Calculated properties

| Crystal | Symmetry | Case | Functional | Result | experimental value |
|---|---|---|---|---|---|
| Ti₂HfC₂ | P3m1 | pressurized to 10 GPa | r²SCAN | cell parameter a 3.091 angstrom; cell parameter along the c axis 15.16 angstrom; volumetric mass density 7.892 g cm⁻³; average nearest-neighbor distance ⟨dNN⟩ 2.115 angstrom; smallest first-neighbour distance of hafnium 2.157 angstrom; maximum first-shell bond length around hafnium 2.283 angstrom | - |
| CrCu₂Se₄ | I4̄2m | uniaxial strain ε = +2% along [001] | r2SCAN+rVV10 | cell parameter a 5.373 angstrom; cell parameter along the c axis 10.75 angstrom; volumetric mass density 5.294 g cm⁻³; average nearest-neighbor distance ⟨dNN⟩ 2.294 angstrom; smallest first-neighbour distance of copper 2.363 angstrom; maximum first-shell bond length around copper 2.363 angstrom | - |
| BaSr2AlO4F | I4/mcm | -0.8% biaxial strain in the (110) plane | HSE | cell parameter a 6.894 angstrom; cell parameter along the c axis 11.11 angstrom; volumetric mass density 5.317 g cm⁻³; average nearest-neighbor distance ⟨dNN⟩ 2.130 angstrom; smallest first-neighbour distance of fluorine 2.549 angstrom; maximum first-shell bond length around fluorine 3.131 angstrom | - |
| Mn₃NaO₆ | C2/m | - | r²SCAN | cell parameter a 4.908 angstrom; unit cell dimension b 8.491 angstrom; cell parameter along the c axis 5.843 angstrom; volumetric mass density 4.031 g cm⁻³; average nearest-neighbor distance ⟨dNN⟩ 1.962 angstrom; ∠(a, c) of the conventional cell 106.2 degrees | - |
| NbCaBa₂S₆ | C2/m | pressurized to 1 GPa | r²SCAN | cell parameter a 12.31 angstrom; unit cell dimension b 6.751 angstrom; cell parameter along the c axis 7.480 angstrom; volumetric mass density 3.925 g cm⁻³; average nearest-neighbor distance ⟨dNN⟩ 2.600 angstrom; smallest first-neighbour distance of sulfur 2.426 angstrom | - |
| Ga₃InO₆ | Cm | - | r²SCAN | cell parameter a 11.51 angstrom; unit cell dimension b 3.179 angstrom; cell parameter along the c axis 6.758 angstrom; volumetric mass density 5.953 g cm⁻³; average nearest-neighbor distance ⟨dNN⟩ 1.881 angstrom; ∠(a, c) of the conventional cell 108.7 degrees | - |
| cadmium silicon phosphide chalcopyrite | - | biaxially strained by +0.75% in the (001) plane | HSE | cell parameter a 5.736 angstrom; cell parameter along the c axis 10.39 angstrom; volumetric mass density 3.933 g cm⁻³; average nearest-neighbor distance ⟨dNN⟩ 2.338 angstrom; smallest first-neighbour distance of cadmium 2.578 angstrom; maximum first-shell bond length around cadmium 2.578 angstrom | unstrained CdSiP2 (chalcopyrite, I-42d): a = 5.678, c = 10.431 Å (298 K), density 4 g/cm³ |
| BeCdGe2As4 | I-4 | - | r²SCAN | cell parameter a 5.664 angstrom; cell parameter along the c axis 11.21 angstrom; volumetric mass density 5.230 g cm⁻³; average nearest-neighbor distance ⟨dNN⟩ 2.375 angstrom | - |
| Bi₄AuPd₅ | Immm | - | r²SCAN | cell parameter a 3.899 angstrom; unit cell dimension b 8.723 angstrom; cell parameter along the c axis 12.55 angstrom; volumetric mass density 12.18 g cm⁻³; average nearest-neighbor distance ⟨dNN⟩ 2.805 angstrom; smallest first-neighbour distance of bismuth 2.796 angstrom | - |
| TaNbN | Cm | -1.5% biaxial strain in the (001) plane | r²SCAN | cell parameter a 5.220 angstrom; unit cell dimension b 9.043 angstrom; cell parameter along the c axis 5.023 angstrom; volumetric mass density 12.10 g cm⁻³; average nearest-neighbor distance ⟨dNN⟩ 2.141 angstrom; smallest first-neighbour distance of tantalum 2.130 angstrom | - |
| C₄H₁₆Cl₄FeN₂ | P2₁/c | pressurized to 2 GPa | r2SCAN+D3(BJ) | cell parameter a 7.438 angstrom; unit cell dimension b 10.65 angstrom; cell parameter along the c axis 14.81 angstrom; volumetric mass density 1.821 g cm⁻³; average nearest-neighbor distance ⟨dNN⟩ 1.278 angstrom; smallest first-neighbour distance of iron 2.257 angstrom | - |
| CF5NS2 | P-1 | - | HSE06+D3 | cell parameter a 4.836 angstrom; unit cell dimension b 7.337 angstrom; cell parameter along the c axis 7.946 angstrom; volumetric mass density 2.197 g cm⁻³; average nearest-neighbor distance ⟨dNN⟩ 1.492 angstrom; smallest first-neighbour distance of carbon 1.215 angstrom | a = 4.851, b = 7.407, c = 7.946 Å (single crystal, low-temperature single-crystal X-ray diffraction, on the paper's own axes) |
| VSi₂C₃ | P3m1 | pressurized to 6 GPa | r²SCAN | cell parameter a 3.072 angstrom; cell parameter along the c axis 15.28 angstrom; volumetric mass density 3.805 g cm⁻³; average nearest-neighbor distance ⟨dNN⟩ 1.880 angstrom; average of the 4 shortest interatomic distances from the V site 1.924 angstrom | - |
| Co₆Ca₂As₅ | I4/mmm | - | GGA-PBE | cell parameter a 3.913 angstrom; cell parameter along the c axis 26.54 angstrom | - |
| MoP | P63/mmc | +2% biaxial strain in the (0001) plane | r²SCAN | cell parameter a 3.295 angstrom; cell parameter along the c axis 6.320 angstrom; volumetric mass density 7.095 g cm⁻³; average nearest-neighbor distance ⟨dNN⟩ 2.473 angstrom; smallest first-neighbour distance of molybdenum 2.473 angstrom; maximum first-shell bond length around molybdenum 2.473 angstrom | unstrained MoP (P-6m2): density 7.34 g/cm³ |
| PdAg₂O₂ | Immm | biaxially strained by -1% in the (010) plane | r²SCAN | cell parameter a 2.984 angstrom; unit cell dimension b 4.593 angstrom; cell parameter along the c axis 9.837 angstrom; volumetric mass density 8.725 g cm⁻³; average nearest-neighbor distance ⟨dNN⟩ 2.144 angstrom; smallest first-neighbour distance of silver 2.296 angstrom | PdAg2O2 (Immm): a = 3.008, b = 4.555, c = 9.898 Å (diffraction, on the paper's own axes) |
| Ga5B3N7As | P3m1 | - | r2SCAN+rVV10 | cell parameter a 2.912 angstrom; cell parameter along the c axis 23.00 angstrom; volumetric mass density 5.445 g cm⁻³; average nearest-neighbor distance ⟨dNN⟩ 1.760 angstrom | - |
| Co₈Ir | I4/mmm | - | GGA-PBEsol | cell parameter a 7.452 angstrom; cell parameter along the c axis 3.510 angstrom; volumetric mass density 11.31 g cm⁻³; average nearest-neighbor distance ⟨dNN⟩ 2.427 angstrom; smallest first-neighbour distance of cobalt 2.413 angstrom; maximum first-shell bond length around cobalt 2.550 angstrom | - |
| AgPt7 | R-3m | - | r²SCAN | cell parameter a 2.778 angstrom; cell parameter along the c axis 55.73 angstrom; volumetric mass density 19.71 g cm⁻³; average nearest-neighbor distance ⟨dNN⟩ 2.778 angstrom; smallest first-neighbour distance of platinum 2.778 angstrom; maximum first-shell bond length around platinum 2.872 angstrom | - |
| D023 InPd₃ | - | uniaxial strain ε = +0.5% along [001] | r²SCAN | cell parameter a 4.080 angstrom; cell parameter along the c axis 15.44 angstrom; volumetric mass density 11.22 g cm⁻³; average nearest-neighbor distance ⟨dNN⟩ 2.802 angstrom; smallest first-neighbour distance of indium 2.807 angstrom; maximum first-shell bond length around indium 2.885 angstrom | - |
| GeSc₂S₂Te₂ | Pmm2 | pressurized to 0.5 GPa | r²SCAN | cell parameter a 5.586 angstrom; unit cell dimension b 5.677 angstrom; cell parameter along the c axis 11.08 angstrom; volumetric mass density 4.555 g cm⁻³; average nearest-neighbor distance ⟨dNN⟩ 2.578 angstrom; avg. 1NN shell distance (Sc site) 2.786 angstrom | - |
| Mn3Au5 | Cmmm | at 6 GPa | r²SCAN | cell parameter a 7.140 angstrom; cell parameter along the c axis 4.267 angstrom; volumetric mass density 14.76 g cm⁻³; average nearest-neighbor distance ⟨dNN⟩ 2.725 angstrom; average of the 12 shortest interatomic distances from the Mn site 2.859 angstrom | - |
| VTi₃O₈ | Immm | biaxially strained by -1.5% in the (100) plane | r²SCAN | cell parameter a 5.992 angstrom; unit cell dimension b 6.346 angstrom; cell parameter along the c axis 6.378 angstrom; volumetric mass density 4.416 g cm⁻³; average nearest-neighbor distance ⟨dNN⟩ 1.922 angstrom; smallest first-neighbour distance of oxygen 1.885 angstrom | - |
| GaAlCu₃NiHf₂ | P3m1 | - | r²SCAN | cell parameter a 4.139 angstrom; cell parameter along the c axis 15.81 angstrom; volumetric mass density 9.953 g cm⁻³; average nearest-neighbor distance ⟨dNN⟩ 2.515 angstrom; smallest first-neighbour distance of hafnium 2.591 angstrom; maximum first-shell bond length around hafnium 3.176 angstrom | - |